Simulation summary

ScNiAl in P-62m
functional: optPBE-vdW
volume: 16 Å³ per atom

fluorite-type SrCl2 in Fm-3m
functional: r2SCAN50
theoretical band gap: 9.4 eV
expt.: band gap 7.5 eV

MgCd<sub>2</sub>ZnTe<sub>4</sub> in Pmm2, #25
functional: HSE12
mean electron effective mass: 0.13 electron masses

Sc<sub>2</sub>AlN<sub>3</sub> in Immm, #71, -1.5% uniaxial strain along [001]
functional: hybrid DFT (HSE06)
longest distance from N to its first shell of neighbours: 2.230 Å
mean transverse strain: 0.303 %

magnesium carbodiimide (MgCN<sub>2</sub>) in R-3m, #166, +0.75% biaxial strain in the (0001) plane
functional: DFT-PBEsol
energy relative to the unstrained cell: 0.523 meV/atom
mean in-plane stress, positive in tension: 1.257 GPa

TiPt6Pd in P4/mmm, -2% biaxial strain in the (001) plane
functional: hybrid DFT (HSE06)
density of states within about 0.2 eV of the Fermi level: 0.666 states/eV per atom
mean in-plane stress, positive in tension: -6.727 GPa

CsK2Bi in Fm-3m, on the lattice of CsK2Sb
functional: DFT (r2SCAN)
theoretical smallest direct gap: 1.150 eV

hexagonal gallium monophosphide
functional: PET-MAD-S 1.6 (machine-learned potential)
volume: 20 Å³ per atom
expt.: GaP (F-43m): volume 20.24 Å³/atom (diffraction)

In<sub>2</sub>Ga<sub>5</sub>P<sub>3</sub>Sb<sub>4</sub> in R3m, #160
functional: PET-OMat-S (machine-learned potential)
elastic constant C44: 26.66 GPa
Poisson's ratio (Hill average): 0.253
Vickers hardness (empirical estimate): 4.532 GPa
longitudinal speed of sound in a polycrystal: 4.272 km/s
transverse speed of sound in a polycrystal: 2.455 km/s
elastic Debye temperature: 268.7 K

chromium(VI) fluoride (CrF<sub>6</sub>) in R-3, #148, at 2 GPa
functional: DFT (LDA)
volume: 10 Å³ per atom

Cs<sub>2</sub>KZrOH<sub>5</sub> in I4mm, #107, -1% uniaxial strain along [100]
functional: DFT (r2SCAN)
remark: without LO-TO splitting
highest zone-center phonon frequency: 1469 cm⁻¹

Ba2In2O5 in Ima2, -1.2% uniaxial strain along [100]
functional: DFT (r2SCAN)
lattice constant a: 16.51 Å
lattice constant b: 6.169 Å
lattice constant c: 6.005 Å
density: 6.346 g/cm³
mean distance to the nearest neighbour: 2.215 Å
shortest distance from In to its first shell of neighbours: 2.036 Å
expt.: Ba2In2O5 (Ima2): a = 16.754, b = 6.105, c = 5.973 Å (diffraction, on the paper's own axes)

wurtzite-stannite MgCu<sub>2</sub>SiSe<sub>4</sub>, +2.4% uniaxial strain along [010]
functional: DFT-PBEsol
remark: without LO-TO splitting
highest zone-center phonon frequency: 403 cm⁻¹

Nb3TiC2Sn2 in P3m1
functional: DFT-PBEsol
remark: without LO-TO splitting
highest zone-center phonon frequency: 656 cm⁻¹

InGa2AsSb2 in P3m1, -1.2% biaxial strain in the (0001) plane
functional: v2-sregTM
density of states within about 0.2 eV of the Fermi level: 0.059 states/eV per atom

SnSi<sub>3</sub> in Pmmn, #59, -0.75% biaxial strain in the (010) plane
functional: DFT-PBEsol
volume: 23 Å³ per atom

HgMoO4 in C2/c
functional: DD-PBE0
theoretical smallest direct gap: 4.167 eV

Ag<sub>2</sub>Cu<sub>4</sub>AsPS<sub>8</sub> in Pm, #6
functional: DFT-PBEsol
longitudinal speed of sound in a polycrystal: 5.019 km/s
transverse speed of sound in a polycrystal: 2.455 km/s
elastic Debye temperature: 310.9 K

Mg<sub>2</sub>Zn<sub>5</sub>Se<sub>7</sub> in R3m, #160
functional: hybrid DFT (HSE06)
theoretical band gap: 2.6 eV

La<sub>2</sub>W<sub>4</sub>Pb<sub>2</sub>SiGeC<sub>2</sub> in I4mm, #107
functional: HISS
volume: 18 Å³ per atom

Sn4PbS2Se3 in Imm2
functional: PET-OMat-S (machine-learned potential)
remark: without LO-TO splitting
highest zone-center phonon frequency: 191 cm⁻¹

pyrite-type MgSe2 in Pa-3
functional: hybrid DFT (HSE06)
theoretical band gap: 2.7 eV

In<sub>2</sub>AlGaB<sub>2</sub>As<sub>6</sub> in P1, #1
functional: M06-SX
theoretical smallest direct gap: 1.250 eV

NaAlSnTeSe<sub>3</sub> in P1, #1, at 6 GPa
functional: PBEsol+D3(BJ)
theoretical band gap: 1.6 eV